LaRh<sub>2</sub>SiAs (I4mm); DFT-PBEsol; electron-phonon resistivity at 300 K: 35.6 μΩ·cm
ordered AlP<sub>0.2</sub>Sb<sub>0.8</sub> (R3m); DFT-PBEsol; G<sub>VRH</sub>: 30.48 GPa; VRH-averaged elastic modulus E: 77.76 GPa; elastic stiffness coefficient c<sub>11</sub>: 102.5 GPa; elastic stiffness coefficient c<sub>12</sub>: 36.58 GPa; elastic stiffness coefficient c<sub>13</sub>: 32.09 GPa
AlGa<sub>3</sub>S<sub>4</sub>Te<sub>2</sub> (Cm); DFT-PBEsol; K<sub>0</sub>: 27 GPa
RbLiGeF6 (P312); DFT (LDA) (remark: doubtful: it includes the strain energy of another functional's geometry); formation enthalpy: -2.95 eV per atom
ordered V<sub>2</sub>In<sub>0.5</sub>Ga<sub>0.5</sub> (C2/m); DFT-HSE06; volume per atom: 14.7 Å³/atom
MgHf<sub>4</sub>InN<sub>2</sub> (P-6m2), using the MgTi<sub>4</sub>InN<sub>2</sub> cell parameters; DFT-HSE06; theoretical band gap E<sub>g</sub>: 0.00 eV
HgCdSn<sub>2</sub>Sb<sub>4</sub> (I-4); DFT-PBEsol; lowest q = 0 optical phonon frequency ν<sub>opt</sub> (minus sign if imaginary): 24.76 cm-1
ordered Sc<sub>0.5</sub>In<sub>0.5</sub>N (P-3m1); AK13; harmonic mean of the directional hole effective masses: 0.486 m₀
VAu4 (C2/m); BEEF-vdW; average DOS within approximately ±0.4 eV of the Fermi level: 0.715 states/eV per atom; largest single-site spin moment (m<sub>max</sub>): 2.255 μB [measured: VAu4 (I4/m): ordered moment = 1 μB (for V, pulsed-field magnetization)]
MgInBr<sub>2</sub>Cl (P4/mmm), [110] axis strained uniaxially by +2%; DFT-PBEsol; lowest q = 0 optical phonon frequency ν<sub>opt</sub> (minus sign if imaginary): -31.42 cm-1
Pt3Ni2In (P4/mmm), on the lattice of Pt3Ni2Au; DFT-PBEsol; lowest q = 0 optical phonon frequency ν<sub>opt</sub> (minus sign if imaginary): 59.55 cm-1
Cd3Zn2STe4 (Cm), -1.2% biaxial strain in the (010) plane; HISS; theoretical band gap E<sub>g</sub>: 2.12 eV
Zr<sub>3</sub>W<sub>2</sub> (I4/mmm), using the Ta<sub>3</sub>W<sub>2</sub> cell parameters; AM05; average DOS within approximately ±0.2 eV of the Fermi level: 1.421 states/eV per atom
Ti2TaNbN4 (P3m1); SevenNet-l3i5 (machine-learned potential); lowest q = 0 optical phonon frequency ν<sub>opt</sub> (minus sign if imaginary): 62.24 cm-1
GeO2 (Pbca), on the lattice of TiO2; HSE12; theoretical band gap E<sub>g</sub>: 3.37 eV [measured: unstrained GeO2 (rutile, P42/mnm): band gap = 4.68 eV (10 K, optical absorption)]
Mg3Cd3Se2Te4 (P3m1), -1% biaxial strain in the (0001) plane; DFT (LDA); volume per atom: 30.6 Å³/atom